Computed values

Q: What does DFT-PBEsol give for the (100) surface of indium antimonide (space group No. 44) (8.4 Å film)?
A: The computed E_gap is 0.0 eV.
As measured, bulk InSb (F-43m) has a band gap of 0.16 eV.

Task: estimate the DFT-PBE result for Hf substituting for Zr in AlB2-type ZrB2 (space group P6/mmm) (1 in 8).
Answer: substitutional energy 0.0 eV

Q: What does DFT-PBE give for Hg substituting for In in LiInO2 (space group I41/amd) (1 in 8)?
A: The a is 4.350 Å, the unit cell dimension c is 9.893 Å, the average of the 6 shortest interatomic distances from the doping site is 2.354 Å and the change in cell volume per atom is 2.771 %.

Q: What does DFT-PBEsol give for Cs2SnGeCl6 (space group No. 123) (remark: doubtful: the gap is so narrow that the bands may be inverted)?
A: The mh* (harmonic average over directions) is 0.043 mₑ.

Q: What does HSE06@PBE give for the (010) surface of lanthanum tantalate (space group No. 13) (17.0 Å film)?
A: The computed E_gap is 5.9 eV.

Q: What does DFT-PBEsol give for a neutral Al interstitial in LiAlS2 (space group R3m) (28-atom cell)?
A: The largest displacement of a host atom is 0.649 Å.

Q: What does DFT-PBEsol give for substitutional iodine on the selenium site (ISe) in a sheet of hafnium diselenide (under -0.8% of biaxial strain in its plane, 1 in 24)?
A: The a is 3.678 Å, the separation of the outermost nuclei along the surface normal is 3.522 Å, the average of the 3 shortest interatomic distances from the doping site is 2.980 Å and the relative change in area per atom is 0.000 %.

Q: What does PET-OMat-S+D3(BJ) (machine-learned potential) give for a sheet of WMoSe4 (space group C2/m) (1 layer)?
A: The cleavage energy Ecl is 0.5 J/m2.

Q: What does DFT (LDA) give for the (11-20) surface of MnTiSb2 (space group No. 164) (8.0 Å film)?
A: The N(E) within ~0.2 eV of EF is 0.804 states/eV per atom, the electron spin polarization in an energy window around EF is 10.40 % and the largest local spin magnetic moment μ_spin is 3.529 μ_B.

Task: estimate the PBE+rVV10L result for a neutral Hf vacancy in rock-salt HfN (space group Fm-3m) (32-atom cell, N-rich) (remark: doubtful: it includes the strain energy of another functional's geometry).
Answer: formation energy E_f -1.5 eV

Task: estimate the vdW-DF-cx result for the (110) surface of zinc-blende SiGe (space group F-43m) (7.9 Å film, hydrogen-capped).
Answer: electron affinity (EA) 3.3 eV

Task: estimate the WC result for the (11-20) surface of Mn2BiAs (space group No. 187) (3.8 Å film) (remark: doubtful: it includes the strain energy of another functional's geometry).
Answer: surface formation energy 0.8 J/m2

Q: What does AM05 give for Ca3Ag3SbPAs (space group No. 174) (remark: doubtful: it includes the strain energy of another functional's geometry)?
A: The mixing energy relative to Ca3Ag3P2As and Ca3Ag3Sb2As in the P31m structure is 11.94 meV/atom.

Task: estimate the revTPSS result for RbAuCl3 (space group No. 12).
Answer: conduction-band effective mass 0.33 mₑ

Q: What does PBE+D3(BJ) give for Ga2AlIn3P4As2 (space group No. 8) (remark: doubtful: it includes the strain energy of another functional's geometry)?
A: The mixing energy relative to GaAl2P2As and GaIn2P2As in the Cm structure is 7.241 meV/atom.

Q: What does DFT-PBE give for substitutional lanthanum on the barium site (LaBa) in Ba2TiNbO6 (space group No. 123) (1 in 6)?
A: The N(E) within ~0.4 eV of EF is 0.252 states/eV per atom.